Calculated properties

Q: What does r²SCAN+rVV10 give for titanium replacing zirconium (8-fold site) in Mn1 Sb3 Zr5 in P6_3/mcm (sublattice concentration 1/20)?
A: The density of states N(E) averaged over approximately E_F ± 0.4 eV is 0.669 states/eV per atom, the spin polarization around the Fermi energy is -6.98 % and the max. atomic spin moment m_s is 3.262 μB.

Task: estimate the rev-vdW-DF2 result for a (100) slab of Sb5 Sc1 Y4 (≈14-Å-thick layer, film plane {310} in the underlying cubic frame, outermost Y exchanged for Lu).
Answer: work function φ 4.42 eV

Q: What does HSE06 give for the (100) face of Al1 Co1 Ni1 Ru1 in I-4m2 (film thickness 3.6 Å)?
A: The density of states N(E) averaged over approximately E_F ± 0.2 eV is 0.233 states/eV per atom, the spin polarization around the Fermi energy is 11.49 % and the max. atomic spin moment m_s is 2.033 μB.

Q: What does HSE12s give for S2 Sc5 Se2 Si1 in C2/m?
A: The density of states N(E) averaged over approximately E_F ± 0.4 eV is 0.361 states/eV per atom and the enthalpy of mixing ΔH_mix from the I4/m end members Sc5SiSe4 and Sc5SiS4 is 10.55 meV atom⁻¹.

Q: What does r2SCAN give for the (001) face of As2 Ba5 in C2/c (film thickness 8.6 Å)?
A: The density of states N(E) averaged over approximately E_F ± 0.2 eV is 0.780 states/eV per atom.

Task: estimate the WC result for Ba1 S3 Sn1 in C2/m.
Answer: average electron effective mass 0.32 m₀

Task: estimate the HSE06+D3(BJ) result for a neutral Se-on-Sn antisite (next to 6 Se) in Hf2Sn2S3Se5 in P3m1 (36-atom cell, from the pure elements) (remark: doubtful: it includes the strain energy of another functional's geometry).
Answer: formation energy 2.13 eV

Q: What does HSE06 give for the (100) surface of HgSe in Pmmn (4.3 Å film) (remark: doubtful: it includes the strain energy of another functional's geometry)?
A: The specific surface energy is 0.10 J/m2.

Task: estimate the LDA result for manganese replacing molybdenum in Mo1 Nb3 in Fm-3m (sublattice concentration 1/8).
Answer: density of states N(E) averaged over approximately E_F ± 0.4 eV 1.084 states/eV per atom

Q: What does r2SCAN give for the (100) face of Fe3 Ir8 in C2/m (film thickness 12.2 Å) (remark: doubtful)?
A: The work function φ is 5.02 eV.

Task: estimate the HSE06 result for sulfur replacing arsenic (site 1 of 2) in Al3 As1 P1 Sb1 in P3m1 (sublattice concentration 1/8).
Answer: computed HOMO-LUMO energy gap ΔE_HL 0.000 eV

Q: What does HSE06 give for SbPS4 in C2221?
A: The atomic volume is 26.8 Å^3/atom.
In experiments on SbPS4 (P-1), the volume is 25.58 Å³/atom (293 K, diffraction).

Q: What does HSE06+D3(BJ) give for arsenic replacing tellurium (4-fold site) in Br2 Ta1 Te2 in C2/m (sublattice concentration 1/16) (remark: doubtful)?
A: The computed largest eigenvalue gap in the neighborhood of the Fermi level is 0.262 eV and the computed HOMO-LUMO energy gap ΔE_HL is 0.000 eV.

Q: What does LDA give for rhodium replacing gallium in GaSb (gallium antimonide) (sublattice concentration 1/16) (remark: doubtful: the moment doesn't fit the electron count, so bands are partly filled on this k-mesh)?
A: The total spin moment m_s of the cell is 0.654 μB and the max. atomic spin moment m_s is 0.222 μB.

Task: estimate the HSE06 result for tin replacing silver in L12 Pt3Ag (sublattice concentration 1/8).
Answer: substitution energy E_sub -1.89 eV

Q: What does r2SCAN give for a (11-20) slab of Cu1 La2 O6 Pd1 (thickness of about 8 Å, with substitution of the outermost O by Se) (remark: doubtful: a missing or small moment may come from starting with too little spin, or none)?
A: The work function φ is 6.51 eV.

Task: estimate the MACE-MPA-0 (machine-learned potential) result for the neutral zinc vacancy (site 3 of 6) in Cd1 S3 Te1 Zn3 in P3m1 (48 atoms per supercell, pure elements as reference).
Answer: formation energy 3.45 eV

Task: estimate the HSE06 result for the (101) face of Ca3 Ga2 O6 in I4/mmm (film thickness 3.7 Å).
Answer: computed lowest direct band-gap energy E_dir 3.710 eV

Task: estimate the LDA result for Cu2 Ge1 Mg1 Se4 in I-42m (remark: doubtful: it includes the strain energy of another functional's geometry).
Answer: formation energy from the elements -0.45 eV per atom

Task: estimate the PBEsol result for manganese replacing copper in orthorhombic copper germanium selenide (sublattice concentration 1/10) (remark: doubtful: it relaxed to a cell whose proportions differ from the given one's by over 8%).
Answer: density of states N(E) averaged over approximately E_F ± 0.4 eV 0.214 states/eV per atom, spin polarization around the Fermi energy -5.67 %, total spin moment m_s of the cell 4.667 μB and max. atomic spin moment m_s 3.999 μB

Q: What does HISS give for a sheet of MgMn2O8?
A: The IP is 10.01 eV.

Q: What does r2SCAN give for a neutral S vacancy (site 3 of 4) in Zn8S4Se3Te in P3m1 (48-atom cell, from the pure elements)?
A: The formation energy is 4.11 eV.

Task: estimate the MS-PBEl result for a neutral carbon interstitial defect in Mg4 Sb1 Sn1 in P4/mmm (48 atoms per supercell, pure elements as reference) (remark: doubtful: it includes the strain energy of another functional's geometry).
Answer: formation energy 0.99 eV

Q: What does HSE06 give for Ag2CuInS4 in I-4?
A: The computed energy gap is 0.00 eV.